DFT results

Na2TbMoO8P [Ibca] | r²SCAN (remark: 4f levels left out) | calculated least direct gap: 4.65 eV
C3H7O8Yb [P-1] | HSE06 | calculated least direct gap: 4.80 eV
CaZnZr2N4 [Cmcm] | HSE06 | calculated least direct gap: 1.68 eV | calculated band gap with spin-orbit coupling: 1.43 eV
AlLaO3 [C2/c] | HSE06 | calculated least direct gap: 6.25 eV | calculated band gap with spin-orbit coupling: 6.16 eV; vs experimental value: AlLaO3 (R-3c): band gap 5.6 eV (single crystal, optical measurement); AlLaO3 (perovskite): band gap 5.6 eV (d-state bandgap)
CsCdCmSe3 [Cmcm] | HSE06 | calculated least direct gap: 3.01 eV | calculated band gap with spin-orbit coupling: 2.81 eV
C3H12BN [R3m] | HSE06 | calculated least direct gap: 8.09 eV | calculated band gap with spin-orbit coupling: 7.99 eV
PuMnTlCl6 [P-31c] | HSE06 | calculated least direct gap: 3.57 eV
SnKFrO3 [C2/c] | HSE06 | calculated least direct gap: 3.50 eV | calculated band gap with spin-orbit coupling: 3.36 eV | calculated least direct gap with spin-orbit coupling: 3.36 eV
UPtRb2O6 [Fm-3m] | HSE06 | calculated least direct gap: 2.79 eV | calculated band gap with spin-orbit coupling: 2.54 eV | calculated least direct gap with spin-orbit coupling: 2.54 eV
kesterite ZnAg2GeS4 | HSE06 | calculated least direct gap: 2.16 eV | calculated band gap with spin-orbit coupling: 2.15 eV; vs experimental value: ZnAg2GeS4 (tetragonal, I-42m): band gap 2.5 eV
ZrPuF7 [P21] | HSE06 | calculated least direct gap: 3.62 eV
SnNa2Br6 [P-31m] | HSE06 | calculated least direct gap: 2.95 eV | calculated band gap with spin-orbit coupling: 2.84 eV | calculated least direct gap with spin-orbit coupling: 2.84 eV
Sb3O4Cl [P2/c] | HSE06 | calculated least direct gap: 4.11 eV | calculated band gap with spin-orbit coupling: 3.88 eV | calculated least direct gap with spin-orbit coupling: 4.07 eV
Rb4H2ClF [P2/m] | HSE06 | calculated least direct gap: 4.45 eV | calculated band gap with spin-orbit coupling: 4.25 eV
NSe2 [P1] | HSE06 | calculated least direct gap: 1.76 eV | calculated band gap with spin-orbit coupling: 1.69 eV
Mg3Si4O10(OH)2 [P-1] | HSE06 | calculated least direct gap: 7.30 eV | calculated band gap with spin-orbit coupling: 7.29 eV